Calculated properties

| crystal | space group | case | theory | result | measured |
|---|---|---|---|---|---|
| monoclinic Fe3 Mn2 | C2/c | (11-3) face | r²SCAN | workfunction 4.01 eV | - |
| Pt3Sn2Sb4 | Pm | (001) surface | GGA-PBEsol | specific surface energy 0.91 J m-2 | - |
| orthorhombic F5 Sb1 Sr1 | Pbcm | - | HSE | calculated bandgap 6.17 eV | - |
| CuAl2-type Fe2B | - | - | r²SCAN | largest local moment 2.46 μ_B; μ_0M_s 1.97 T; spin polarization ratio at the Fermi energy (absolute value) 58 %; energy gain of the FM state over the most stable alternative spin configuration 164 meV per magnetic atom | ordered moment 1.9 μB (tetragonal CuAl2-type, for Fe), saturation magnetisation 1.51 T (293 K) |
| hexagonal Ge1 Ta2 V3 | P63/mmc | (11-20) face | r²SCAN | specific surface energy 2.47 J m-2 | - |
| orthorhombic B2 Ir1 V2 | Pnnm | - | r²SCAN | volume per atom 10.1 Å³ per atom | - |
| Ge15TcTe8Se8 | P1 | (10-1) surface | r²SCAN | specific surface energy 0.22 J m-2 | - |
| Hg4Te3S | I-42m | - | r²SCAN | volume per atom 32.9 Å³ per atom | - |
| YbMn2Sb2 | P-3m1 | - | r²SCAN | formation energy -0.63 eV/atom | - |
| lithiophilite (LiMnPO4) | - | - | r2SCAN+U | formation energy -2.53 eV/atom | - |
| tetragonal K1 La1 O4 Zr1 | P4/nmm | - | HSE | calculated bandgap 5.08 eV | - |
| orthorhombic Hf3 Mg1 Pt2 | Pmc21 | neutral Hf vacancy | r²SCAN | total magnetic moment change ΔM upon vacancy formation 0.00 μ_B | - |
| ScIr3B2 | P6/mmm | (30-31) surface | r²SCAN | ΔE_ads(H2O) at the r²SCAN level -1.54 eV; ΔE_ads(NH3) at the r²SCAN level -1.52 eV; adsorption energy of H2O relative to that of NH3 at the r²SCAN level -0.022 eV | - |
| tetragonal Ca1 O9 Sr2 Ti3 | P4/mmm | - | r2SCAN+rVV10 | magnetic moment 0.00 μB per atom | - |
| monoclinic As3 N1 Sn2 Zn2 | C2 | - | HSE | calculated bandgap 0.28 eV | - |
| ScNiC2 | P4/nmm | neutral C vacancy | r²SCAN | total magnetic moment change ΔM upon vacancy formation 0.00 μ_B | - |
| CuAgAu2 | P4/mmm | - | DFT-LDA | calculated bandgap 0.00 eV | - |
| spinel ZnGa2O4 | Fd-3m | - | r²SCAN | volume per atom 10.4 Å³ per atom | - |
| rhombohedral Hf1 Mg1 O3 | R3c | (11-20) face | r2SCAN+rVV10 | IP 6.84 eV | - |
| trigonal Fe5 Ge1 | P-3m1 | - | r2SCAN+rVV10 | density 8.24 g/cm3; decomposition energy ΔEd (compound minus competing phases) 8 meV atom⁻¹; cohesive energy (E_coh) 4.85 eV/atom; electronic DOS g(EF) 0.59 per eV per atom | - |
| GaHf6N3 | P21/m | - | DFT-LDA | formation energy -1.39 eV/atom | - |
| orthorhombic Lu3 O7 Sb1 | Cmcm | - | G₀W₀@r2SCAN | calculated Eg^G₀W₀ 5.17 eV | - |
| monoclinic As7 F48 N8 P1 S16 | C2/m | - | HSE | calculated bandgap 3.32 eV | - |
| orthorhombic Nb1 O4 Ru1 | Cmmm | - | r²SCAN | formation energy -2.04 eV/atom | - |